| compound | symmetry | case | theory | remark | result | measured |
|---|---|---|---|---|---|---|
| Mg3 S5 Te3 Zn5 | P3m1, No. 156 | - | WC | - | calculated widest gap in the density of states around E_F 0.524 eV; calculated energy gap between occupied and unoccupied states 0.524 eV | - |
| namansilite (NaMnSi2O6) | - | substitutional Sn impurity at the Mn site, 1 in 4 | r2SCAN | doubtful: the cell isn't fully relaxed | substitution energy E_sub 0.85 eV | - |
| Ca1 In4 Pd1 | P21/m, No. 11 | neutral vacant In site (next to 3 Ca, 6 In and 3 Pd), 24-atom cell | r2SCAN+SOC | - | DOS near E_F (about ±0.4 eV) 0.411 states/eV per atom | - |
| WZ indium phosphide | - | substitutional Na impurity at the In site, 1 in 18 | mTASK | doubtful: the moment doesn't fit the electron count, so bands are partly filled on this k-mesh | calculated widest gap in the density of states around E_F 1.706 eV; calculated energy gap between occupied and unoccupied states 0.000 eV | InP (P63mc): band gap = 1.42 eV (nanostructure, 300 K, photoluminescence) |
| Al3 Ga1 I4 S4 | Cm, No. 8 | - | rVV10 | - | m_e* 0.40 m₀ | - |
| Lu2 Mo1 O6 | I-42m, No. 121 | - | r2SCAN+rVV10 | - | volume per atom 13.3 Å³ per atom | - |
| Na1 O4 S1 | P-1, No. 2 | - | HSE06 | - | calculated electronic band gap 6.81 eV | - |
| Ag1 Pd1 Y2 | Fm-3m, No. 225 | - | PBEsol | - | K_0 88 GPa | - |
| GdPtP | P-6m2 | - | HSE06 | - | net spin moment 2.39 μ_B/atom | - |
| Ag2 Ga1 Zn8 (001) surface | C2/m, No. 12 | 6.3 Å film | HISS | doubtful: it includes the strain energy of another functional's geometry | E_surf 0.98 J/m^2 | - |
| V3S4 (trivanadium tetrasulfide) | P63/m, No. 176 | substitutional Ti impurity at the vanadium site, 1 in 12 | PBEsol+DMFT | - | largest screened d-shell local moment in the paramagnetic phase 0.579 μB; maximum equal-time d-shell moment 1.920 μB | - |
| Zn6InGa8 | R-3 | - | TM | - | DOS near E_F (about ±0.4 eV) 0.340 states/eV per atom | - |
| Ag5 Au1 O4 | C2/m, No. 12 | - | r2SCAN | - | volume per atom 16.6 Å³ per atom | - |
| Ge1 Pd5 Sn1 | P4/mmm, No. 123 | neutral vacant Pd site (12-fold site), 28-atom cell | HSE03 | - | DOS near E_F (about ±0.4 eV) 0.217 states/eV per atom | - |
| K1 Sc1 Te4 | P4/nbm, No. 125 | - | PET-OMat-S (machine-learned potential) | - | elastic stiffness coefficient c44 9.92 GPa; Poisson's ratio from the Hill-averaged bulk and shear moduli 0.256; v_L (polycrystal) 3.141 km s⁻¹; polycrystalline transverse sound velocity 1.798 km s⁻¹; Debye temperature from elastic constants 185.6 K | - |
| ScSeCl | Pmmn | sheet, 3 layers | r2SCAN | - | harmonic average of the effective mass of holes over crystal directions 0.369 m₀ | - |
| Ag2 B1 Ga1 S4 (100) surface | I-4, No. 82 | 11.0 Å film | HISS | - | calculated minimum direct band gap 2.696 eV | - |
| ordered Sn0.75Ge0.25O2 | Immm, No. 71 | - | SCAN | - | calculated widest gap in the density of states around E_F 1.556 eV; calculated energy gap between occupied and unoccupied states 1.556 eV | - |
| Pt1 S3 Se5 Sn3 | P3m1, No. 156 | substitutional Sb impurity at the Sn site (site 2 of 3), 1 in 9 | HSE06 | doubtful: it includes the strain energy of another functional's geometry | substitution energy E_sub 1.09 eV | - |
| Pt2S3 (platinum sesquisulfide) | R-3m, No. 166 | substitutional Rh impurity at the Pt site (3-fold site), 1 in 12 | HISS | - | DOS near E_F (about ±0.4 eV) 0.158 states/eV per atom | - |
| Pd3In2As | Cmc21 | (010) surface, 10.2 Å film | HSE06 | - | vacuum work function 4.44 eV | - |
| Bi2 Fe1 Hf1 O6 | P21/c, No. 14 | - | HSE06 | - | calculated energy gap between occupied and unoccupied states 2.692 eV; largest atomic spin magnetic moment 3.580 μB | - |
| Ba6Ag5Ga | C2/m | In substituting for Ag (site 3 of 3), 1 in 10 | r2SCAN+SOC | doubtful: it includes the strain energy of another functional's geometry | substitution energy E_sub -0.58 eV | - |
| Al1 V15 | Pm-3m, No. 221 | neutral vacant vanadium site (site 3 of 4), 32-atom cell | r2SCAN+rVV10 | - | DOS near E_F (about ±0.4 eV) 1.312 states/eV per atom | - |